Within HSE06, SrCl2 (Pnnm) is found to have a calculated VBM–CBM gap of 6.57 eV. When SrCl2 (Fm-3m) is measured, the band gap is 7.5 eV. Within PBE, Ba2FeNbO6 (P4/mmm) (+3% biaxial strain in the (001) plane, other dimensions held) is found to have a mean nearest-neighbour distance of 2.200 Å, a minimum first-shell coordination distance d_min of Nb of 1.964 Å and a first-shell Nb bond distance (max.) of 2.080 Å. Pb2CdSe3 (P-3m1, no. 164) was studied in LDA, where its heat of formation equals -0.49 eV atom⁻¹. La5Cr3P (P63/mcm) was studied in PBE, where its largest local magnetic moment (spin contribution) equals 3.710 μB. Within PBE, IrCoNiSi6 (I4mm, no. 107) (+1.5% biaxial strain in the (001) plane) is found to have an average DOS within approximately ±0.2 eV of the Fermi level of 0.285 states/eV per atom, a total energy per atom referenced to zero strain of 2.734 meV/atom and a ⟨σ∥⟩ (tension positive) of 2.126 GPa. Within SevenNet-0 (machine-learned potential), In2PAs (R3m, no. 160) is found to have an elastic constant C44 of 19.97 GPa, an isotropic Poisson ratio (VRH) of 0.305, a Vickers hardness (empirical model) of 3.358 GPa, a longitudinal wave speed cL in a polycrystal of 3.986 km/s, a transverse acoustic velocity vT in polycrystalline form of 2.111 km/s and a θD from the mean sound velocity of 231.6 K. Within PBE, BaSrBi (Imm2) (-2.4% biaxial strain in the (100) plane) is found to have a unit-cell edge length a of 5.327 Å, a lattice parameter b of 5.164 Å, a unit-cell parameter c of 18.24 Å, a calculated density of 5.743 g/cm^3, a mean nearest-neighbour distance of 3.465 Å and a minimum first-shell coordination distance d_min of Bi of 3.409 Å. IrPt3Si4 (Pm, no. 6) (+3% shear strain between [001] and [010]) was studied in PBE, where its mean nearest-neighbour distance equals 2.420 Å, its minimum first-shell coordination distance d_min of Pt equals 2.414 Å and its first-shell Pt bond distance (max.) equals 2.996 Å. Within PBEsol, CuCoAl2 (Fm-3m, no. 225) (on the lattice of IrCoAl2) is found to have a lowest zone-centre optic mode frequency (negative when imaginary) of 144.3 cm^-1. HfGeSi2O8 (P3m1) was studied in r2SCAN, where its electron band mass equals 0.62 mₑ. Within PBE+D3(BJ), Sb2SSeI2 (Pmn21, no. 31) (+2.4% uniaxial strain along [010], other dimensions held) is found to have an electron band mass of 0.32 mₑ. Fe4CoPtNi4 (Pm, no. 6) (+3% biaxial strain in the (001) plane) was studied in PBE, where its volume equals 12.3 Å³ per atom. FeNi (P4/mmm, no. 123) (on the lattice of FePt) was studied in PBEsol, where its average DOS within approximately ±0.2 eV of the Fermi level equals 0.860 states/eV per atom, its average vF equals 3.957 10⁵ m/s, its spin polarisation near the Fermi level equals -59.75 % and its largest local magnetic moment (spin contribution) equals 2.855 μB. In experiments on unstrained Fe0.5Ni0.5 (alloy, Fm-3m), the ordered moment is 2.54 μB (single crystal, for Fe, 300 K, disordered, neutron scattering). Within PBEsol, quartz (silica) (P3221, no. 154) is found to have a volume of 12.9 Å³ per atom. As measured, SiO2 (P3221) has a volume of 12.56 Å³/atom (298 K, diffraction). Within HSE06, TiV2NbO8 (C2/m) is found to have a net magnetic moment μ of 0.25 μB per atom. HfSiGe2 (R3m, no. 160) was studied in PBE, where its heat of formation equals 0.32 eV atom⁻¹. Ga2NP (P-3m1) (at 4.5 GPa) was studied in PBEsol, where its average DOS within approximately ±0.2 eV of the Fermi level equals 0.263 states/eV per atom. Hf2ZrNb2N5 (Immm, no. 71) (+1.5% biaxial strain in the (001) plane) was studied in PET-OMAD-S (machine-learned potential), where its volume equals 11.3 Å³ per atom. A sheet of Bi5SbTe9 (-1% biaxial strain in its plane) was studied in r2SCAN+rVV10, where its calculated VBM–CBM gap equals 1.25 eV. Within LDA (VWN), manganese disulfide (R-3m, no. 166) is found to have a net magnetic moment μ of 0.90 μB per atom. KAgCl2 (P-3m1) was studied in PW91, where its θD from the mean sound velocity equals 157.2 K. TaVCo4 (F-43m, no. 216) (on the lattice of TaNbCo4) was studied in PBEsol, where its calculated VBM–CBM gap equals 0.00 eV. AgIn (P4/mmm, no. 123) (+1% biaxial strain in the (100) plane) was studied in PBEsol, where its average DOS within approximately ±0.2 eV of the Fermi level equals 0.331 states/eV per atom, its average vF equals 11.90 10⁵ m/s and its ⟨σ∥⟩ (tension positive) equals -0.269 GPa. Within PBE, SnReS4 (P-6m2, no. 187) (remark: doubtful: it includes the strain energy of another functional's geometry) is found to have a heat of formation of -0.08 eV atom⁻¹.